First-principles data

* AuLiBa2As2 (space group No. 187), -1% biaxial strain in the (10-10) plane: GGA-PBEsol atomic volume 26.0 Å³ per atom
* AlZnPd2 (space group No. 123), on the lattice of Pd2AuAl: r²SCAN electronic density of states near the Fermi level (within about 0.2 eV) 0.388 states/eV per atom, average vF 7.343 10⁵ m/s, Drude plasma energy ħω_p averaged over directions 6.970 eV, basal-plane Drude plasma energy ħω_p 6.005 eV, intraband plasma energy for polarisation parallel to the c axis 8.580 eV, bulk resistivity × MFP, directional mean 9.687 10⁻¹⁶ Ω m²
* Zn2HgCdSe4 (space group No. 111), +4.5% shear strain between [110] and [001]: LDA (remark: doubtful: the gap is so narrow that the bands may be crossed or inverted) calculated smallest valence-to-conduction band gap at the same k-point 0.107 eV
* AlGa2BSb3As (space group Pm): SevenNet-l3i5 (machine-learned potential) atomic volume 25.1 Å³ per atom
* BiInNi2Ti2 (space group No. 122): GW (G₀W₀@r2SCAN) calculated energy gap 0.75 eV
* Zr2Nb (space group No. 191): SevenNet-0 (machine-learned potential) (remark: without LO-TO splitting) top zone-centre optical mode 151 cm-1
* lanthanum silver oxysulfide (LaAgOS) (space group No. 67), on the lattice of LaAuOS: HSE calculated energy gap 2.55 eV
* zirconium monoarsenide (ZrAs) (space group No. 186): SevenNet-0 (machine-learned potential) (remark: doubtful: it relaxed to a cell whose proportions differ from the given one's by over 8%) relative total energy (P63/mmc phase taken as zero) 719.1 meV atom⁻¹
* RbTlO (space group R3m): MACE-MPA-0 (machine-learned potential) (remark: without LO-TO splitting) top zone-centre optical mode 302 cm-1
* Co3WSi4 (space group No. 146): GGA-PBEsol elastic stiffness constant C33 359.3 GPa, elastic stiffness constant C44 89.26 GPa, Poisson's ratio (Voigt–Reuss–Hill average) 0.308, longitudinal wave speed cL in a polycrystal 6.415 km/s, transverse sound velocity vt of the polycrystalline aggregate 3.378 km/s, Debye temperature derived from elastic moduli 494.1 K
* monoclinic scandia: HSE atomic volume 11.0 Å³ per atom [lab value: Sc2O3 (Ia-3): volume 11.96 Å³/atom (diffraction)]
* ZnCs4Sb2 (space group No. 166): PET-OMAD-S (machine-learned potential) heat of formation -0.45 eV atom⁻¹
* HgNaCsF6 (space group No. 149): SevenNet-0 (machine-learned potential) lowest zone-center optical phonon frequency (negative if imaginary) 52.72 cm-1
* GaSr2O4 (space group No. 139): HSE heat of formation -2.14 eV atom⁻¹
* Au2ThAg2Se4 (space group No. 12): r²SCAN electronic density of states near the Fermi level (within about 0.2 eV) 0.074 states/eV per atom
* Ta3NbCN3 (space group No. 156): r2SCAN+D3(BJ)-ATM atomic volume 10.9 Å³ per atom
* magnesium selenide (MgSe) (space group No. 136): GAM lowest zone-center optical phonon frequency (negative if imaginary) 59.97 cm-1, mean electronic dielectric constant ε∞ 4.337, mean long-wavelength refractive index 2.083, birefringence (ne − no) -0.004 [lab value: MgSe (halite type, Fm-3m): refractive index 2.48 (at 589 nm); MgSe (rock-salt, Fm-3m): electronic permittivity 5.95]
* Rb2H2Te (space group C2/c), +0.8% biaxial strain in the (100) plane: r²SCAN lowest zone-center optical phonon frequency (negative if imaginary) -69.22 cm-1, mean electronic dielectric constant ε∞ 3.263, mean long-wavelength refractive index 1.806
* Ge3SbGaTe6 (space group No. 160): r2SCAN+rVV10 heat of formation -0.09 eV atom⁻¹
* Ge3Si6C (space group No. 8): HISS calculated energy gap 0.87 eV
* half-Heusler RuZrTe: PBEsol on HSE06 bands + SOC direction-averaged μe at room temperature 157.5 cm2/V·s, electron mobility parallel to the applied stress at room temperature 157.5 cm2/V·s, average μe perpendicular to the stress direction at room temperature 157.5 cm2/V·s, 300 K hole mobility μp, avg. over crystal directions 90.41 cm2/V·s, μp (∥ stress, 300 K) 90.41 cm2/V·s, average hole mobility perpendicular to the stress at room temperature 90.41 cm2/V·s
* GaTi4Si (space group No. 97): optB86b-vdW electronic density of states near the Fermi level (within about 0.2 eV) 0.855 states/eV per atom
* ordered BaSe0.75Te0.25 (space group No. 47): MACE-MPA-0 (machine-learned potential) B0 36 GPa
* CuHg2GaS4 (space group I-42m): optPBE-vdW atomic volume 23.2 Å³ per atom